Formula & Symmetry & System & experiment & Functional & Remark & Result \\
\hline
La3Ir2Pt2Si4 & Immm & 193Ir Mössbauer spectroscopy & - & r²SCAN & - & Ir quadrupole splitting 0.37 mm/s; electric field gradient Vzz at Ir 2.37 ×10²¹ V/m²; asymmetry parameter of the electric field gradient at Ir 0.35 \\
IrV3O9 & C2/c & 193Ir Mössbauer spectroscopy & - & r²SCAN & - & Ir quadrupole splitting -0.80 mm/s; electric field gradient Vzz at Ir -5.04 ×10²¹ V/m²; asymmetry parameter of the electric field gradient at Ir 0.44 \\
Mn2ZnN & Cmcm & - & - & r2SCAN + spin-orbit coupling & - & MAE per unit volume 0.082 MJ/m³; magnetic anisotropy energy (MAE) 0.012 meV per magnetic atom \\
Ir2ZnGe & P4/mmm & 193Ir Mössbauer spectroscopy & - & r²SCAN & - & Ir quadrupole splitting -1.83 mm/s; electric field gradient Vzz at Ir -11.8 ×10²¹ V/m²; asymmetry parameter of the electric field gradient at Ir 0.13 \\
SrOs2F11 & I4/mcm & 189Os Mössbauer spectrum & - & r²SCAN & - & quadrupole coupling eQV_zz at the Os site -12.62 mm/s; electric field gradient Vzz at Os -17.7 ×10²¹ V/m²; asymmetry parameter of the electric field gradient at Os 0.96 \\
CuInSeS & I2_12_12_1 & - & - & HSE06 + spin-orbit coupling & - & undoped Seebeck coefficient at 600 K -582 uV/K; undoped Seebeck coefficient at 900 K -370 uV/K \\
TiAuZn4 & P6/mmm & 197Au Mössbauer spectrum & - & r²SCAN & - & Au quadrupole splitting -2.23 mm/s; electric field gradient Vzz at Au -21.0 ×10²¹ V/m²; asymmetry parameter of the electric field gradient at Au 0.01 \\
Ba3ZnNb2O9 & P-3m1 & F on O's site, site 6i at 0.17 0.83 0.68 & - & r2SCAN with HSE06 band edges & further charges may be stable & (0/+1) donor level below the conduction band 0.36 eV \\
BiInSe3 & R3m & selenium monovacancy (VSe), crystallographic site 3a located at 0, 0, 0.82 & - & DD-RSH-CAM & further charges may be stable & (0/+2) transition level above the valence band 0.97 eV; (0/+2) transition level below the conduction band 0.27 eV \\
Cs2HfF6 & P-3m1 & niobium-for-hafnium substitution (NbHf), at the chemical potential limit most favorable to the defect & - & r2SCAN with HSE06 band edges & - & formation energy at the VBM for charge state +1 -5.84 eV; formation energy at the VBM for charge state 0 -0.03 eV; formation energy at the VBM for charge state -1 7.75 eV; formation energy at the VBM for charge state -2 16.96 eV; formation energy at the VBM for charge state -3 27.28 eV \\
SrAu2Sn2 & I4/mmm & 197Au Mössbauer spectroscopy & - & r²SCAN & - & Au quadrupole splitting -1.28 mm/s; electric field gradient Vzz at Au -12.0 ×10²¹ V/m²; asymmetry parameter of the electric field gradient at Au 0.00 \\
Rh4IrCu & C2/m & - & - & r²SCAN & - & electric field gradient Vzz at Ir 3.99 ×10²¹ V/m²; asymmetry parameter of the electric field gradient at Ir 0.05; absolute value of eQV_zz/h at the iridium nucleus 78.7 MHz; highest NQR transition frequency for Ir 39.4 MHz \\
PdCu3N & Pm-3m & - & - & HSE06 + spin-orbit coupling & - & undoped Seebeck coefficient at 300 K 31 uV/K; undoped Seebeck coefficient at 600 K 4 uV/K; undoped Seebeck coefficient at 900 K -18 uV/K \\
NbMnNiIr & Pmmm & - & - & r2SCAN + spin-orbit coupling & - & orbital contribution to the Ni magnetic moment with spins oriented along the c axis -0.004 μ_B \\
HfFeCoGa & F-43m & - & - & r²SCAN & - & magnetic moment per atom 0.04 μB per atom \\
RbHgIrF6 & P312 & - & - & r2SCAN shifted to the HSE06 gap + spin-orbit coupling & - & direct optical absorption coefficient α at λ = 589 nm 5.0 per μm; ideal solar cell efficiency for a 0.5 μm thick absorber with direct absorption only 20.4 % \\
ThOSe & P4/nmm & geometry: r2SCAN & band gap = 1.65 eV (single crystal, single-crystal optical absorption) & G0W0@r2SCAN & - & computed direct gap Eg^dir 1.97 eV \\
CrPd3 & I4/mmm & - & - & r2SCAN + spin-orbit coupling & - & MAE per unit volume -1.50 MJ/m³; magnetic anisotropy energy (MAE) -0.55 meV per magnetic atom \\
zinc-blende SiC & - & tungsten-for-silicon substitution (WSi), at the chemical potential limit most favorable to the defect & - & r2SCAN with HSE06 band edges & - & formation energy at the VBM for charge state +2 1.14 eV \\
RbVO(PO4) & P2_12_12_1 & 300 K & - & r2SCAN+U & - & lattice thermal conductivity (kL) 1.3 W/(m K); phonon thermal conductivity of the isotopically pure crystal 1.3 W/(m K); phonon thermal conductivity for a grain size of 100 nm 1.1 W/(m K); thermal diffusivity due to phonons 0.70 mm²/s; heat-capacity-weighted anharmonic phonon linewidth as a percentage of frequency 2.2 \\
Na2LaCeSn2 & P-6m2 & - & - & r²SCAN & - & plasma energy ħω_p 1.53 eV; RMS Fermi velocity 4.90 ×10⁵ m/s; product of resistivity and mean free path 106 ×10⁻¹⁶ Ω m²; lowest plasma frequency ωp 1.04 eV; maximum plasma frequency 2.20 eV; resistivity × MFP along the best axis 56.8 ×10⁻¹⁶ Ω m² \\
alpha-quartz-type FePO4 & P3_121 & 300 K & - & r2SCAN+U & - & ω at 90% κph accumulation 135 1/cm \\
PdAu6Zn2 & C2/m & - & - & r²SCAN & - & asymmetry parameter of the electric field gradient at Pd 0.21 \\
Ba2InO3F & P4/nmm & chlorine-for-oxygen substitution (ClO), Wyckoff 2c, x = 0.25, y = 0.25, z = 0.92, in the chemical potential limit that most favors the defect & - & r2SCAN with HSE06 band edges & - & midgap formation energy 0.90 eV \\
Ni2AuIn & P4/mmm & - & - & r²SCAN & - & electric field gradient Vzz at Au -11.3 ×10²¹ V/m²; asymmetry parameter of the electric field gradient at Au 0.00 \\
Zn5Se4S & P3m1 & holes & - & HSE06 + spin-orbit coupling & - & thermopower at 600 K for a doping level of 1e+18 cm⁻³ 518 uV/K; thermopower at 600 K for a doping level of 1e+19 cm⁻³ 326 uV/K; thermopower at 600 K for a doping level of 1e+20 cm⁻³ 176 uV/K; thermopower at 600 K for a doping level of 1e+21 cm⁻³ 75 uV/K \\
NiCu14Au & Amm2 & - & - & r²SCAN & - & electric field gradient Vzz at Au -8.70 ×10²¹ V/m²; asymmetry parameter of the electric field gradient at Au 0.47; absolute value of eQV_zz/h at the gold nucleus 115 MHz; highest NQR transition frequency for Au 59.6 MHz \\
Rb2CeTbSe4 & P2/m & - & - & r2SCAN+rVV10 shifted to the HSE06 gap & - & refractive index at 589 nm normal to the ab plane 2.08; b-axis refractive index at 589 nm 2.19; index of refraction along a at a wavelength of 589 nm 2.19 \\
VRhIr & Cmcm & 193Ir Mössbauer spectrum & - & r²SCAN & - & Ir quadrupole splitting 1.08 mm/s; electric field gradient Vzz at Ir 6.11 ×10²¹ V/m²; asymmetry parameter of the electric field gradient at Ir 0.98 \\
cubic AlP(110) grown on cubic IrSb3(110) & - & - & - & r2SCAN+rVV10 & - & interface dipole 0.11 eV \\
NaYHgCl6 & P-31c & - & - & r2SCAN+rVV10 & - & electric field gradient Vzz at Hg 1.52 ×10²¹ V/m²; asymmetry parameter of the electric field gradient at Hg 0.00; absolute value of eQV_zz/h at the mercury nucleus 14.2 MHz; highest NQR transition frequency for Hg 7.09 MHz \\
BaSi(PO4)2 & C2/m & Pr on Ba's site & - & r2SCAN with HSE06 band edges & 4f levels left out & (-3/-2) triple acceptor level above the valence band 7.35 eV; (-3/-2) triple acceptor level below the conduction band 0.05 eV \\